Relaxed structures from a DFT study of Au on Mg's site in MgF2 (P42/mnm)

They can include metastable forms and reference structures, such as a clean host or a free molecule. Learned potentials proposed many of the starting structures, and made any amorphous part.

A periodic cell (AuF128Mg63, charge -1), relaxed in r2SCAN:
192
Lattice="-9.2388 -9.2388 0 9.2388 -9.2388 0 0 -9.2388 12.1788" pbc="T T T"
F -1.41 -15.259 0.001
F -3.217 -12.456 0
F 1.405 -12.466 0
F 5.98 -12.493 -0.001
F 7.683 -10.765 0.002
F -6.004 -10.646 0.001
F -1.391 -10.638 0
F 3.22 -10.649 0
Mg -4.628 -9.228 0
Mg 0 -9.238 0
Mg 4.628 -9.248 0
F -3.219 -7.828 0.001
F 1.391 -7.838 0
F 6.006 -7.831 0
F -5.98 -5.983 0.001
F -1.403 -6.011 0
F 3.216 -6.019 0
Mg -4.619 -4.619 0
Mg -0.005 -4.597 0.003
Mg 4.617 -4.616 0
F 1.411 -3.219 -0.001
Mg -2.353 -16.133 1.549
F 0.914 -14.755 1.542
F -3.73 -14.748 1.52
F -5.512 -12.964 1.521
F -0.902 -12.939 1.51
F 3.707 -12.949 1.533
Mg -6.891 -11.578 1.547
Mg 2.309 -11.554 1.523
Mg -2.306 -11.55 1.518
F 0.911 -10.151 1.515
F 5.502 -10.155 1.546
F -3.688 -10.138 1.512
F -5.501 -8.322 1.546
F -0.91 -8.327 1.515
F 3.689 -8.338 1.513
Mg -2.307 -6.923 1.523
Mg 2.307 -6.926 1.518
F -3.705 -5.529 1.532
F 0.902 -5.538 1.514
F -0.916 -3.723 1.545
Mg 2.339 -16.146 1.558
Mg 6.899 -11.571 1.558
F -1.073 -17.433 1.976
F -8.181 -10.283 1.958
Mg 4.62 -13.86 3.048
Mg -0.01 -13.849 3.05
F -3.217 -12.453 3.045
F 1.401 -12.458 3.046
F -1.397 -10.638 3.037
F 3.211 -10.64 3.046
Mg 0 -9.239 3.029
F -3.21 -7.837 3.046
F 1.397 -7.839 3.035
F -1.398 -6.021 3.047
F 3.216 -6.021 3.044
Mg 0 -18.48 3.13
F 1.418 -17.053 3.082
F -3.351 -16.991 3.091
F 3.234 -15.245 3.073
F -1.482 -15.139 3.089
Mg -4.621 -13.856 3.064
F -7.76 -12.573 3.09
F 6.005 -12.474 3.074
F -5.896 -10.718 3.092
F 7.818 -10.665 3.085
Mg -4.6 -9.248 3.052
Mg 4.6 -9.229 3.052
Mg 0.008 -4.627 3.053
F 0.912 -10.153 4.538
F -0.909 -8.325 4.538
F 3.714 -17.572 4.57
Mg -2.318 -16.163 4.566
Mg 2.308 -16.171 4.582
F -3.72 -14.754 4.595
F 0.904 -14.766 4.57
F 5.532 -14.77 4.564
F -5.52 -12.958 4.595
F -0.893 -12.92 4.58
F 3.71 -12.948 4.564
F 8.333 -12.95 4.573
Mg -6.924 -11.552 4.568
Mg 2.31 -11.553 4.569
Mg -2.308 -11.549 4.564
Mg 6.929 -11.547 4.584
F -3.678 -10.132 4.582
F 5.525 -10.143 4.57
F 3.677 -8.346 4.582
Mg -2.308 -6.927 4.569
Mg 2.308 -6.928 4.562
F 0.894 -5.557 4.58
F 0.919 -19.397 4.665
F -0.922 -17.56 4.667
Mg 0.002 -9.239 6.045
F -1.401 -19.878 6.108
Mg -0.001 -18.477 6.135
F -3.233 -17.066 6.098
F 1.4 -17.077 6.108
F 6.007 -17.068 6.081
F -6.02 -15.256 6.086
F 3.219 -15.258 6.091
F -1.411 -15.242 6.097
F 7.83 -15.243 6.081
Mg -4.619 -13.856 6.102
Mg 0 -13.858 6.09
Mg 4.62 -13.859 6.078
F -7.829 -12.473 6.099
F -3.219 -12.456 6.088
F 1.412 -12.474 6.082
F 6.021 -12.459 6.093
F -6.006 -10.648 6.099
F -1.399 -10.638 6.072
F 3.235 -10.65 6.081
Mg -4.619 -9.238 6.09
Mg 4.62 -9.238 6.09
F 1.403 -7.838 6.071
Mg 0.001 -4.619 6.09
F 0.924 -10.157 7.515
F -0.917 -8.32 7.512
F -0.892 -22.158 7.599
Mg -2.307 -20.787 7.617
Mg 2.309 -20.789 7.611
F -3.676 -19.37 7.598
F 0.911 -19.391 7.641
F -5.523 -17.572 7.608
F -0.911 -17.563 7.642
F 3.677 -17.584 7.598
Mg -6.928 -16.169 7.596
Mg -2.309 -16.163 7.61
Mg 2.308 -16.166 7.615
Mg 6.925 -16.164 7.613
F -8.333 -14.767 7.607
F -3.709 -14.768 7.615
F 0.894 -14.795 7.6
F 5.52 -14.757 7.584
F -0.905 -12.95 7.609
F 3.721 -12.961 7.585
F -5.531 -12.946 7.615
Mg 2.319 -11.554 7.612
Mg -2.308 -11.544 7.597
F -3.713 -10.142 7.611
Mg 0.005 -9.24 9.049
Mg -0.008 -23.088 9.126
F -3.215 -21.694 9.135
F 1.399 -21.694 9.133
F -1.396 -19.876 9.144
F 3.211 -19.878 9.134
Mg -4.6 -18.486 9.127
Mg 4.6 -18.466 9.128
F -7.815 -17.053 9.095
F -3.209 -17.075 9.133
F 1.398 -17.077 9.143
F 5.89 -16.992 9.087
F -1.4 -15.258 9.133
F 3.218 -15.262 9.135
F -6.005 -15.241 9.106
F 7.755 -15.135 9.089
Mg -4.619 -13.856 9.131
Mg 0.009 -13.866 9.129
Mg 4.622 -13.859 9.115
F 1.479 -12.571 9.091
F -3.234 -12.47 9.106
F -1.416 -10.664 9.097
F 3.346 -10.72 9.088
Mg 0.001 -18.477 9.151
F 8.175 -17.424 10.199
F 1.067 -10.276 10.223
F 0.915 -23.994 10.634
F 3.706 -22.187 10.648
F 5.504 -19.392 10.633
F -5.499 -17.56 10.634
Mg -6.897 -16.146 10.621
Mg 6.887 -16.133 10.63
F -3.707 -14.767 10.647
F -0.915 -12.962 10.638
Mg -2.339 -11.57 10.622
Mg 2.35 -11.578 10.632
F -0.901 -22.176 10.666
Mg -2.306 -20.789 10.661
Mg 2.308 -20.792 10.656
F -3.689 -19.377 10.666
F 0.911 -19.389 10.665
F -0.91 -17.564 10.665
F 3.688 -17.577 10.668
Mg -2.308 -16.162 10.656
Mg 2.306 -16.165 10.661
F 0.902 -14.776 10.669
F 5.51 -14.748 10.661
F 3.728 -12.964 10.657
Mg 0.006 -23.118 12.177
Au 9.218 -18.456 12.177
F -7.681 -16.953 12.177

A periodic cell (AuF128Mg63, charge -3), relaxed in r2SCAN:
192
Lattice="-9.2388 -9.2388 0 9.2388 -9.2388 0 0 -9.2388 12.1788" pbc="T T T"
F -1.541 -15.123 0.005
Mg 0.148 -14.054 0.004
Mg -4.616 -13.844 0.003
F -3.194 -12.479 0.002
F 1.412 -12.473 0.004
F 7.776 -10.693 0.002
F -1.383 -10.626 0.004
F 3.204 -10.64 0.002
Mg 4.643 -9.257 0.003
Mg -4.786 -9.212 0.005
Mg 0.006 -9.238 0.002
Au -7.718 -9.144 0.032
F -3.198 -7.872 0.001
F 1.413 -7.852 0.002
F 5.974 -7.814 0.004
F -5.951 -6.028 0.004
F -1.395 -6.042 0.003
F 3.229 -6.033 0.004
Mg -4.608 -4.629 0.004
Mg -0.011 -4.608 0.005
F 1.468 -3.323 0
F -3.233 -3.246 0.004
Mg -2.303 -16.15 1.517
Mg 2.221 -16.187 1.484
F -3.735 -14.78 1.544
F -0.878 -12.932 1.513
F 3.713 -12.943 1.537
Mg -6.895 -11.563 1.498
Mg -2.297 -11.558 1.511
Mg 2.298 -11.57 1.535
Mg 6.991 -11.498 1.512
F 5.494 -10.163 1.54
F -3.667 -10.127 1.546
F 0.919 -10.141 1.525
F -0.891 -8.331 1.533
F 3.697 -8.34 1.525
Mg -2.325 -6.956 1.525
Mg 2.325 -6.93 1.526
F 0.897 -5.579 1.513
F -3.681 -5.531 1.536
F -5.529 -13.029 1.573
F -5.329 -8.156 1.643
F -0.915 -3.752 1.55
F -0.992 -17.454 1.75
F 1.106 -14.522 1.809
F -8.494 -10.672 1.999
Mg -0.017 -18.491 2.974
Mg 4.627 -13.867 3.035
F 6.023 -12.472 3.043
F -5.957 -10.654 3.048
Mg 4.631 -9.235 3.047
F 1.408 -7.85 3.048
F -1.38 -6.027 3.049
Mg 0.031 -4.63 3.038
F 1.41 -17.081 3.102
F -3.289 -17.023 3.083
F 3.261 -15.256 3.093
F -1.45 -15.145 3.084
Mg -4.614 -13.873 3.072
Mg -0.028 -13.768 3.103
F -7.663 -12.693 3.131
F -3.197 -12.466 3.058
F 1.355 -12.332 3.123
F -1.383 -10.644 3.061
F 3.222 -10.624 3.054
F 7.707 -10.573 3.12
Mg -4.585 -9.224 3.055
Mg 0.01 -9.245 3.058
F -3.141 -7.862 3.102
F 3.223 -6.044 3.076
Mg 2.31 -16.149 4.55
Mg -6.927 -11.544 4.529
F 0.911 -19.398 4.612
F 3.735 -17.553 4.59
F -0.905 -17.543 4.593
Mg -2.291 -16.159 4.55
F -3.711 -14.769 4.603
F 5.554 -14.759 4.573
F 0.906 -14.733 4.613
F -5.475 -12.926 4.605
F -0.911 -12.903 4.637
F 3.725 -12.93 4.566
F 8.348 -12.935 4.552
Mg -2.318 -11.536 4.578
Mg 2.333 -11.516 4.601
Mg 6.913 -11.549 4.566
F 5.49 -10.159 4.594
F -3.694 -10.141 4.587
F 0.928 -10.117 4.596
F -0.883 -8.32 4.584
F 3.693 -8.339 4.579
Mg -2.278 -6.916 4.583
Mg 2.305 -6.94 4.583
F 0.877 -5.587 4.584
F -1.416 -19.86 6.095
Mg -4.617 -18.46 6.096
Mg 0.003 -18.465 6.063
Mg 4.625 -18.461 6.09
F -3.208 -17.066 6.086
F 1.414 -17.07 6.083
F -6.019 -15.25 6.092
F -1.403 -15.232 6.09
F 3.223 -15.25 6.094
F 7.841 -15.234 6.096
Mg -4.616 -13.855 6.11
Mg 4.627 -13.857 6.075
Mg -9.224 -13.843 6.066
Mg 0.014 -13.846 6.119
F -7.813 -12.456 6.079
F -3.212 -12.46 6.102
F 1.425 -12.459 6.108
F 6.027 -12.459 6.085
F -6.005 -10.628 6.065
F -1.414 -10.624 6.093
F 3.234 -10.63 6.119
Mg 0.006 -9.232 6.12
F -3.202 -7.831 6.099
F 1.414 -7.834 6.102
F -0.913 -22.142 7.55
Mg -2.317 -20.772 7.608
Mg 2.332 -20.749 7.583
F -3.692 -19.376 7.597
F 0.928 -19.35 7.586
F -5.51 -17.557 7.597
F -0.886 -17.556 7.602
F 3.696 -17.578 7.606
Mg -6.931 -16.151 7.638
Mg -2.284 -16.154 7.602
Mg 2.308 -16.179 7.602
Mg 6.954 -16.162 7.635
F -3.687 -14.757 7.612
F 0.88 -14.824 7.604
F 5.535 -14.77 7.58
F -8.333 -14.735 7.573
F -5.518 -12.93 7.621
F -0.892 -12.94 7.633
F 3.762 -12.934 7.582
Mg -2.324 -11.551 7.621
F -3.742 -10.157 7.594
F 0.913 -10.162 7.572
F -0.901 -8.309 7.592
Mg 2.316 -11.546 7.653
Mg -0.026 -23.006 9.082
F -3.199 -21.704 9.126
F 1.352 -21.564 9.057
F -1.38 -19.883 9.124
F 3.223 -19.86 9.131
Mg -4.584 -18.466 9.131
Mg 0.012 -18.482 9.126
Mg 4.632 -18.472 9.139
F -7.829 -17.08 9.094
F -3.149 -17.095 9.086
F 1.411 -17.088 9.137
F 5.953 -17.023 9.103
F -5.975 -15.261 9.095
F -1.384 -15.266 9.136
F 3.228 -15.287 9.108
F 7.796 -15.151 9.103
Mg 0.027 -13.873 9.148
Mg 4.636 -13.882 9.111
F 1.564 -12.683 9.056
F -3.218 -12.47 9.143
F 3.295 -10.666 9.131
F -1.513 -10.589 9.071
Mg -4.614 -13.867 9.151
Mg -0.016 -9.253 9.207
F 0.79 -10.631 10.201
F 1.119 -23.745 10.373
F 8.248 -17.462 10.438
F -5.35 -17.412 10.546
F 3.714 -22.181 10.648
Mg 2.296 -20.812 10.648
F -3.658 -19.359 10.637
F 5.498 -19.401 10.644
F -0.89 -17.568 10.649
F 5.511 -14.782 10.642
F -0.911 -12.989 10.636
F 3.71 -13.046 10.604
F -0.879 -22.171 10.667
Mg -2.297 -20.795 10.674
F 0.918 -19.38 10.659
F 3.699 -17.578 10.662
Mg -7.016 -16.181 10.703
Mg -2.324 -16.194 10.66
Mg 2.327 -16.167 10.659
Mg 6.942 -16.153 10.672
F -3.682 -14.769 10.651
F 0.897 -14.818 10.672
Mg 2.354 -11.586 10.674
Mg -2.252 -11.503 10.676
F 0.864 -25.146 12.169
F -5.615 -20.286 12.164

A periodic cell (AuF128Mg63, charge -2, atomic moments summing to 0.6 μB), relaxed in r2SCAN:
192
Lattice="-9.2388 -9.2388 0 9.2388 -9.2388 0 0 -9.2388 12.1788" pbc="T T T"
Au 0.111 -17.376 0.003
F 3.158 -15.151 0
F -1.599 -15.084 0.001
Mg -0.023 -13.881 -0.001
Mg 4.597 -13.827 0.001
F -3.244 -12.451 0
F 5.985 -12.458 -0.001
F -5.955 -10.728 -0.001
F 7.741 -10.652 0.001
F -1.412 -10.63 -0.001
F 3.188 -10.621 -0.001
Mg -0.027 -9.228 -0.001
Mg 4.622 -9.245 0
F -3.271 -7.814 0.003
F 1.367 -7.829 -0.001
F -1.432 -6.022 0
Mg 4.573 -4.585 0
F 1.406 -3.26 -0.001
Mg 2.32 -16.229 1.518
Mg -2.405 -16.131 1.537
F -3.784 -14.734 1.532
F 0.921 -14.727 1.543
F -5.565 -12.95 1.541
F -0.917 -12.907 1.53
F 3.69 -12.913 1.532
Mg -6.95 -11.534 1.52
Mg -2.35 -11.524 1.513
Mg 2.282 -11.542 1.52
Mg 6.953 -11.486 1.51
F -3.73 -10.121 1.499
F 0.884 -10.137 1.524
F -0.932 -8.319 1.517
F 3.65 -8.33 1.503
Mg -2.354 -6.934 1.531
Mg 2.282 -6.913 1.522
F -3.743 -5.528 1.529
F 0.875 -5.535 1.523
F -0.938 -3.721 1.53
F 5.475 -10.136 1.555
F -8.263 -10.221 1.745
F -5.318 -8.155 1.784
F -1.313 -17.611 1.967
Mg -0.02 -18.501 3.027
Mg -0.013 -13.854 3.04
Mg 4.596 -13.843 3.035
F 5.991 -12.45 3.037
F -1.43 -10.62 3.049
F 3.181 -10.621 3.048
Mg -0.03 -9.224 3.046
Mg 4.569 -9.208 3.039
F 1.369 -7.828 3.043
F -1.417 -6.005 3.046
Mg -0.024 -4.601 3.045
F 1.386 -17.065 3.084
F -3.436 -16.932 3.111
F -1.472 -15.178 3.054
F 3.173 -15.2 3.067
Mg -4.656 -13.842 3.063
F -7.815 -12.513 3.079
F -3.244 -12.441 3.051
F 1.379 -12.439 3.055
F -5.949 -10.678 3.08
F 7.849 -10.713 3.108
Mg -4.553 -9.275 3.099
F -3.131 -7.881 3.109
F 3.182 -6.01 3.06
Mg -2.328 -16.165 4.547
F 5.511 -10.129 4.549
F 0.909 -19.384 4.603
F -0.938 -17.564 4.619
F 3.722 -17.569 4.601
Mg 2.306 -16.173 4.558
F 0.893 -14.763 4.572
F 5.513 -14.761 4.559
F -3.722 -14.729 4.59
F 8.301 -12.968 4.587
F -5.549 -12.944 4.595
F -0.909 -12.931 4.568
F 3.7 -12.928 4.566
Mg -2.313 -11.559 4.573
Mg 6.903 -11.556 4.564
Mg -6.942 -11.533 4.559
Mg 2.291 -11.539 4.572
F -3.692 -10.158 4.628
F 0.888 -10.145 4.561
F -0.901 -8.31 4.581
F 3.641 -8.344 4.579
Mg -2.304 -6.908 4.588
Mg 2.278 -6.923 4.574
F 0.876 -5.539 4.572
F 1.387 -21.693 6.091
F -1.411 -19.887 6.092
F 3.213 -19.877 6.098
Mg -0.012 -18.477 6.082
Mg 4.608 -18.469 6.112
F -3.242 -17.056 6.081
F 1.386 -17.07 6.088
F 6 -17.06 6.096
F 3.201 -15.252 6.089
F -6.039 -15.247 6.089
F -1.417 -15.239 6.071
F 7.822 -15.241 6.106
Mg -4.64 -13.851 6.102
Mg -0.006 -13.856 6.084
Mg 4.601 -13.854 6.076
Mg 9.229 -13.854 6.094
F -3.235 -12.459 6.094
F 1.39 -12.457 6.088
F 6 -12.455 6.082
F -1.406 -10.651 6.086
F 3.215 -10.639 6.081
Mg -0.012 -9.238 6.095
Mg 4.605 -9.226 6.066
F 1.383 -7.829 6.09
F -3.693 -19.395 7.548
F -0.913 -22.169 7.609
Mg -2.316 -20.797 7.604
Mg 2.29 -20.775 7.607
F 0.886 -19.381 7.617
F -5.521 -17.566 7.578
F 3.644 -17.586 7.601
F -0.9 -17.546 7.595
Mg -6.935 -16.167 7.617
Mg 2.281 -16.165 7.604
Mg 6.912 -16.165 7.631
Mg -2.303 -16.143 7.589
F -8.35 -14.761 7.606
F -3.726 -14.759 7.617
F 0.879 -14.781 7.605
F 5.519 -14.729 7.587
F -0.934 -12.969 7.591
F -5.54 -12.924 7.611
F 3.693 -12.947 7.585
Mg -2.333 -11.559 7.612
Mg 2.301 -11.535 7.619
F -3.724 -10.133 7.626
F 0.914 -10.145 7.572
F -0.935 -8.324 7.561
Mg -0.015 -23.09 9.137
F -3.243 -21.68 9.126
F 1.376 -21.676 9.123
F -1.431 -19.859 9.129
F 3.183 -19.858 9.13
Mg -4.551 -18.509 9.077
Mg -0.032 -18.463 9.131
Mg 4.579 -18.453 9.136
F -7.849 -17.065 9.094
F -3.127 -17.118 9.066
F 1.372 -17.071 9.135
F 5.806 -16.934 9.068
F 3.188 -15.255 9.119
F -6.067 -15.193 9.107
F -1.415 -15.245 9.134
F 7.77 -15.179 9.123
Mg -4.641 -13.838 9.141
Mg -0.019 -13.844 9.134
Mg 4.588 -13.846 9.116
F 1.427 -12.517 9.098
F -3.243 -12.449 9.14
F -1.386 -10.716 9.069
F 3.291 -10.675 9.098
Mg -0.014 -9.264 9.149
F 7.93 -17.614 10.21
F -5.305 -17.382 10.392
F 0.979 -10.223 10.431
F 0.922 -23.964 10.634
F 3.69 -22.152 10.647
F -0.918 -22.145 10.648
F 5.48 -19.374 10.625
Mg -2.36 -16.171 10.648
Mg 6.843 -16.132 10.641
F -3.747 -14.764 10.649
F 5.458 -14.739 10.649
F -0.934 -12.959 10.646
F 3.676 -12.951 10.636
Mg -2.353 -20.763 10.666
Mg 2.283 -20.778 10.656
F -3.734 -19.362 10.677
F 0.886 -19.373 10.652
F -0.933 -17.555 10.66
F 3.653 -17.571 10.671
Mg -6.913 -16.222 10.655
Mg 2.283 -16.154 10.656
F 0.876 -14.776 10.654
Mg -2.282 -11.486 10.669
Mg 2.291 -11.536 10.657
F 1.364 -21.678 12.177
Mg -4.832 -18.332 12.177
F -6.752 -17.515 12.17
F 5.927 -17.017 12.176
F 3.183 -15.243 12.177
Mg -0.034 -13.837 12.177

A periodic cell (AuF128Mg63, atomic moments summing to 1 μB), relaxed in r2SCAN with forces of up to 0.20 eV/Å left:
192
Lattice="-9.2388 -9.2388 0 9.2388 -9.2388 0 0 -9.2388 12.1788" pbc="T T T"
F -3.222 -12.457 0.002
F 1.406 -12.469 0
F 7.753 -10.719 0
F -6.049 -10.619 0.009
F -1.398 -10.638 0
F 3.227 -10.647 0
Mg -4.624 -9.232 0.005
Mg 0.001 -9.238 0
F -7.751 -7.755 0
F -3.226 -7.828 0
F 1.399 -7.838 0.001
F -6.008 -6.007 0
F -1.405 -6.007 0.001
F 3.223 -6.019 -0.001
Mg -4.619 -4.618 0
Mg -0.003 -4.607 0.007
Mg 4.62 -4.619 0
F -3.229 -3.23 0
F 1.384 -3.183 0.007
Mg -2.33 -16.149 1.532
F -3.711 -14.766 1.519
F 0.916 -14.769 1.526
F -5.511 -12.963 1.518
F -0.911 -12.959 1.513
F 3.712 -12.951 1.528
Mg -2.307 -11.55 1.518
Mg 2.311 -11.551 1.52
F 0.912 -10.152 1.513
F 5.527 -10.157 1.527
F -3.703 -10.145 1.515
F -5.525 -8.325 1.54
F -0.911 -8.325 1.513
F 3.718 -8.328 1.515
Mg -2.309 -6.924 1.522
Mg 2.314 -6.928 1.518
F -3.711 -5.525 1.527
F 0.912 -5.529 1.516
F -0.909 -3.707 1.542
Mg 2.349 -16.134 1.57
Mg -6.889 -11.586 1.567
Mg 6.897 -11.584 1.568
F -0.945 -17.533 1.739
F -8.213 -10.263 1.9
Mg -0.002 -13.857 3.047
F -3.217 -12.46 3.039
F 1.401 -12.462 3.04
F -1.396 -10.641 3.034
F 3.222 -10.64 3.039
Mg 0 -9.238 3.024
Mg 4.618 -9.238 3.048
F -3.221 -7.834 3.039
F 1.403 -7.84 3.033
F -1.401 -6.015 3.04
F 3.224 -6.021 3.041
F -3.243 -17.06 3.058
F 1.404 -17.056 3.07
F -1.419 -15.234 3.058
F 3.232 -15.246 3.077
Mg -4.615 -13.861 3.057
Mg 4.621 -13.858 3.055
F -7.775 -12.548 3.092
F 6.01 -12.47 3.076
F -5.928 -10.7 3.091
F 7.818 -10.642 3.071
Mg -4.604 -9.247 3.055
Mg 0.011 -4.63 3.058
Mg 0.019 -18.495 3.166
F 0.912 -10.151 4.536
F -0.911 -8.323 4.534
F -0.912 -17.566 4.632
F 3.706 -17.573 4.568
Mg -2.311 -16.167 4.578
Mg 2.309 -16.168 4.59
F -3.705 -14.771 4.573
F 0.909 -14.766 4.57
F 5.529 -14.764 4.57
F -5.513 -12.963 4.585
F -0.906 -12.944 4.567
F 3.708 -12.944 4.567
F 8.337 -12.939 4.569
Mg -6.913 -11.563 4.586
Mg -2.308 -11.551 4.559
Mg 2.31 -11.549 4.562
Mg 6.93 -11.547 4.591
F -3.683 -10.136 4.579
F 5.527 -10.148 4.571
F 3.706 -8.332 4.567
Mg -2.312 -6.924 4.561
Mg 2.314 -6.931 4.558
F 0.899 -5.556 4.58
F 0.925 -19.403 4.665
Mg 0 -9.237 6.035
F -1.406 -19.868 6.109
Mg 0.001 -18.478 6.144
F -3.222 -17.076 6.098
F 1.394 -17.073 6.108
F 6.004 -17.065 6.074
F -6.015 -15.26 6.082
F -1.401 -15.254 6.098
F 3.216 -15.253 6.098
F 7.827 -15.239 6.073
Mg -4.613 -13.863 6.094
Mg 0.001 -13.857 6.09
Mg 4.614 -13.851 6.085
F -7.826 -12.476 6.107
F -3.215 -12.462 6.082
F 1.402 -12.461 6.081
F 6.016 -12.454 6.098
F -6.003 -10.649 6.105
F -1.393 -10.642 6.071
F 3.223 -10.638 6.081
Mg -4.619 -9.238 6.09
Mg 4.62 -9.238 6.09
F 1.407 -7.847 6.071
Mg 0 -4.618 6.09
F 0.913 -10.149 7.547
F -0.924 -8.311 7.514
F -0.898 -22.159 7.599
Mg -2.313 -20.784 7.621
Mg 2.313 -20.791 7.618
F -3.705 -19.382 7.612
F 0.912 -19.392 7.645
F -5.526 -17.566 7.609
F -0.912 -17.564 7.643
F 3.684 -17.579 7.6
Mg -6.929 -16.168 7.589
Mg -2.309 -16.166 7.617
Mg 2.309 -16.163 7.62
Mg 6.914 -16.151 7.593
F -8.336 -14.775 7.61
F -3.706 -14.77 7.612
F 0.907 -14.771 7.612
F 5.514 -14.751 7.594
F -5.527 -12.95 7.61
F -0.908 -12.948 7.609
F 3.706 -12.943 7.606
Mg -2.308 -11.546 7.589
Mg 2.312 -11.547 7.601
F -3.704 -10.142 7.612
Mg -0.018 -9.22 9.014
Mg -0.01 -23.084 9.122
F -3.223 -21.693 9.139
F 1.402 -21.7 9.139
F -1.402 -19.874 9.146
F 3.221 -19.881 9.14
Mg -4.617 -18.477 9.131
Mg 4.606 -18.468 9.124
F -7.817 -17.073 9.108
F -3.221 -17.074 9.14
F 1.397 -17.074 9.145
F 5.928 -17.014 9.088
F -1.4 -15.253 9.139
F 3.218 -15.254 9.14
F -6.008 -15.244 9.103
F 7.776 -15.167 9.088
Mg -4.619 -13.856 9.124
Mg 0.004 -13.857 9.132
Mg 4.616 -13.853 9.123
F -3.23 -12.468 9.103
F 1.42 -12.48 9.121
F -1.403 -10.66 9.108
F 3.245 -10.655 9.122
Mg 0.001 -18.477 9.155
F 8.213 -17.454 10.28
F 0.947 -10.182 10.44
F 0.911 -24.007 10.638
F 5.526 -19.39 10.639
Mg -6.895 -16.129 10.61
Mg 6.89 -16.13 10.612
Mg -2.346 -11.579 10.611
Mg 2.331 -11.566 10.647
F -0.911 -22.185 10.663
F 3.712 -22.19 10.652
Mg -2.313 -20.786 10.661
Mg 2.31 -20.791 10.658
F -3.717 -19.386 10.664
F 0.913 -19.389 10.666
F -5.526 -17.558 10.653
F -0.911 -17.563 10.666
F 3.704 -17.57 10.665
Mg -2.31 -16.163 10.659
Mg 2.308 -16.164 10.661
F -3.711 -14.764 10.651
F 0.912 -14.756 10.666
F 5.513 -14.752 10.662
F -0.915 -12.946 10.653
F 3.713 -12.949 10.661
F -1.382 -24.532 12.172
Mg 0.004 -23.107 12.172
Mg 4.625 -18.483 12.174
F 6.049 -17.095 12.171
Au -0.004 -9.243 12.174

A periodic cell (AuF52Mg25, charge +2, net moment 1 μB), relaxed in HSE06 with forces of up to 0.20 eV/Å left:
78
Lattice="9.2388 0 -3.0447 0 4.6194 -9.1341 4.6194 9.2388 0" pbc="T T T"
F 8.378 5.488 -10.679
Mg 6.828 7.031 -10.659
F 10.195 8.294 -10.668
F 10.16 12.936 -10.665
F 8.382 10.081 -10.638
Mg 11.467 11.475 -10.563
F 6.051 6.014 -9.168
F 10.634 6.015 -9.165
F 7.87 7.775 -9.168
F 12.449 12.487 -9.16
Au 0.011 4.624 -9.135
Mg 4.641 4.625 -9.139
F 1.37 5.975 -9.139
F 3.198 7.819 -9.145
Mg 9.277 9.158 -9.113
Mg 4.601 9.272 -9.144
F 10.618 10.608 -9.078
F 6.001 10.705 -9.145
F 7.812 12.48 -9.15
Mg 9.277 4.586 -8.971
F 5.531 8.342 -7.663
F 12.957 10.202 -7.686
F 5.522 3.72 -7.618
F 3.699 5.541 -7.639
F 8.322 5.512 -7.575
Mg 6.933 6.93 -7.606
F 10.17 8.298 -7.586
F 8.351 10.086 -7.63
F 3.701 10.179 -7.633
Mg 7.032 11.48 -7.611
Mg 11.531 11.569 -7.594
F 0.949 3.682 -7.496
Mg 2.415 6.997 -7.535
F 3.235 3.221 -6.106
F 7.823 3.217 -6.067
Mg 4.619 4.642 -6.101
F 6.017 6.035 -6.094
F 10.622 5.984 -6.134
F 7.856 7.828 -6.086
Mg 9.254 9.221 -6.079
Mg 4.659 9.262 -6.137
F 6.051 10.646 -6.113
F 10.639 10.642 -6.074
Mg 9.214 4.6 -6.043
F 3.251 7.879 -6.047
F 12.925 10.182 -4.685
Mg 2.342 2.294 -4.586
Mg 6.842 2.383 -4.569
F 5.522 3.777 -4.55
F 3.703 5.565 -4.594
Mg 2.317 6.932 -4.568
Mg 6.94 6.933 -4.574
Mg 11.457 6.866 -4.646
F 5.551 8.351 -4.604
F 8.352 10.143 -4.561
F 0.915 3.661 -4.495
F 10.172 3.684 -4.547
F 8.343 5.521 -4.517
F 10.174 8.322 -4.542
Mg 4.596 9.277 -3.209
F 3.254 3.255 -3.102
Mg 4.596 4.705 -3.067
F 1.424 1.376 -3.02
F 6.062 1.383 -3.031
F 7.872 3.158 -3.035
Mg 9.272 4.592 -3.036
F 10.676 6.045 -3.036
F 6.003 6.089 -3.012
F 3.239 7.848 -3.015
F 7.822 7.849 -3.012
F 12.504 7.888 -3.04
Mg 9.232 9.238 -3.041
Mg 2.405 2.388 -1.617
F 3.714 0.927 -1.515
F 5.49 3.782 -1.542
F 3.678 5.57 -1.512
Mg 7.045 6.832 -1.521
F 5.496 8.376 -1.5
